Simulation summary

With r²SCAN, we obtain for Mo₃CAs in Cmcm ((001) plane strained biaxially by +1.5%) an a-axis lattice constant of 3.179 Å, a unit cell dimension b of 11.10 Å, a c lattice constant of 7.868 Å, a density of 8.963 g/cm3, a mean NN distance of 2.197 Å and a minimum first-shell coordination distance d_min of Mo of 2.044 Å. With r²SCAN, we obtain for MoKCs₂Br₆ in Fm3̄m a V/N of 37 A^3/atom. Calculations on Nb₂Ta₂C₅ in Cm ((001) in-plane biaxial strain of +2.4%, no out-of-plane cell relaxation) with r²SCAN yield a mean NN distance of 2.161 Å, a minimum first-shell coordination distance d_min of C of 2.142 Å and a longest center-to-vertex distance in the C coordination polyhedron of 2.408 Å. Calculations on SrPb2Te3 in Immm with PBEsol yield a V/N of 35 A^3/atom. With MS2, we obtain for MoTa₂O₈ in Cmm2 ((100) plane strained biaxially by +2.4%) a hole effective mass (harmonic mean over directions) of 2.551 m_e, a strain energy per atom of 15.71 meV atom⁻¹ and a mean in-plane stress σ_∥ (positive = tensile) of 7.465 GPa. With HSE06+D3, we obtain for CO2 in P42/mnm (at 1 GPa) (remark: doubtful: two programs disagree under rVV10) an a-axis lattice constant of 4.186 Å and a relative volume change of -9.250 %. With WC, we obtain for Ni₅PtSi₆ in Pmm2 a V/N of 12 A^3/atom. With WC, we obtain for CuGaCl4 in I-4 a single-crystal elastic constant C33 of 24.08 GPa, a single-crystal elastic constant C44 of 12.16 GPa, a ν_VRH of 0.206, a polycrystalline P-wave velocity of 2.472 km/s, a shear sound speed (polycrystalline) of 1.504 km/s and a Θ_D (elastic) of 170.8 K. With PET-MAD-S 1.6 (machine-learned potential), we obtain for LuAg2 in P6/mmm a wavenumber of the lowest-lying optical phonon at the Brillouin zone centre (negative if imaginary) of 60.06 1/cm. Calculations on Sc2TaN3O in Immm with PBEsol yield a ΔH_f of -1.6 eV per atom. With r²SCAN, we obtain for Ti₂PbBaO₆ in Pmm2 (fixed BaPbSn₂O₆ cell) a hole effective mass (harmonic mean over directions) of 1.161 m_e. With r²SCAN, we obtain for HfCdCu₂Se₂Te₂ in Fmm2 (fixed Cu₂CdTiSe₂Te₂ cell) a calculated smallest direct gap of 1.045 eV. Calculations on Hg₆BeTe₇ in R3 with PBEsol yield a VRH shear modulus G of 15.69 GPa, an aggregate Young's modulus Y (VRH) of 42.05 GPa, a single-crystal elastic constant C11 of 68.76 GPa, a single-crystal elastic constant C12 of 33.17 GPa, a single-crystal elastic constant C13 of 29.07 GPa and a single-crystal elastic constant C33 of 73.95 GPa. With SCAN, we obtain for Ta2Zn in Fmmm (+2% uniaxial strain along [010], other dimensions held) a density of states within about 0.2 eV of the Fermi energy of 0.722 states/eV per atom and a Fermi velocity averaged over the Fermi surface of 4.664 10⁵ m/s. With r²SCAN, we obtain for CrCs₂F₅ in P4/mmm a ΔH_f of -3.1 eV per atom. With PBEsol, we obtain for Au₄Pd₃Hf₂ in C2/m (+0.8% uniaxial deformation along [010]) a density of states within about 0.2 eV of the Fermi energy of 0.321 states/eV per atom, a strain energy per atom of 0.407 meV atom⁻¹ and a longitudinal stress in uniaxial tension (+) or compression (−) of 0.901 GPa. With PBEsol, we obtain for CrRb₂Cl₂Br₂ in I4/mmm (fixed Rb₂MgCl₂Br₂ cell) a density of states within about 0.2 eV of the Fermi energy of 0.145 states/eV per atom, a near-E_F spin polarization of 100 % and a highest spin moment of any atom of 3.641 μB. With r²SCAN, we obtain for Co₄Ir₂V₃Ta in Cmmm (remark: doubtful: the cells may differ in a second way, such as a distortion that only some of them made, so their differences needn't come from the stated change) a ΔE relative to the Amm2 configuration of -15.64 meV atom⁻¹. Calculations on AlInAsSb in Pmc2₁ with HSE06 yield a calculated smallest direct gap of 0.902 eV. Calculations on C₂H₈ClN in C2/m with r2SCAN+D3(BJ) yield a calculated smallest direct gap of 6.183 eV. Calculations on CrSi2-type TaGe₂ with r²SCAN yield a V/N of 16 A^3/atom. In experiments on it, the volume is 15.79 Å³/atom (diffraction). Calculations on a 2D form of BiInSnTe₄ (uniaxial strain of +2% parallel to the shortest primitive vector) with AM05 yield a strain energy per atom of 1.307 meV atom⁻¹ and an in-plane uniaxial stress (+ tensile, − compressive) of 0.962 N/m. With M06-SX, we obtain for PtS in P6₃mc (remark: doubtful: it includes the strain energy of another functional's geometry) an energy relative to the P42/mmc phase of 771.7 meV atom⁻¹. With PET-OMat-S (machine-learned potential), we obtain for RhIr₃CaSr in R3̄m (R3̄m ordered phase, 75% dissimilar pairs) a V/N of 19 A^3/atom.